SnSi3C4 [P3m1] (+0.75% biaxial strain in the (0001) plane) was studied in PET-MAD-S 1.6 (machine-learned potential), where its average volume per atom equals 11.9 A^3/atom.
ZrGeO4 [Pmn21] (+1.5% biaxial strain in the (100) plane) was studied in r2SCAN, where its average volume per atom equals 11.3 A^3/atom. When unstrained ZrGeO4 (I41/a) is measured, the volume is 10.41 Å³/atom (diffraction).
Within PBEsol, orthorhombic Ga1 In2 Sb3 [Imm2] is found to have an average volume per atom of 32.5 A^3/atom.
tetragonal In1 Na3 [I4/mmm] (at 2 GPa) was studied in PET-OMat-S (machine-learned potential) (remark: doubtful: it relaxed to a cell whose proportions differ from the given one's by over 8%), where its average volume per atom equals 26.8 A^3/atom.
Within LDA, face-centered cubic platinum is found to have an average volume per atom of 14.7 A^3/atom. As measured, it has a volume of 15.09 Å³/atom (diffraction).
Within optB88-vdW, pyrite titania (at 8 GPa) is found to have an average volume per atom of 9.5 A^3/atom. In experiments on TiO2 (P42/mnm) at ambient pressure, the volume is 10.39 Å³/atom (diffraction).
orthorhombic Co5 Ir1 Mo1 Ta1 [Amm2] was studied in SevenNet-0 (machine-learned potential), where its average volume per atom equals 12.3 A^3/atom.
WMoO6 [Amm2] (+2% biaxial strain in the (001) plane) was studied in CHGNet 0.3.0 (machine-learned potential), where its average volume per atom equals 14.9 A^3/atom.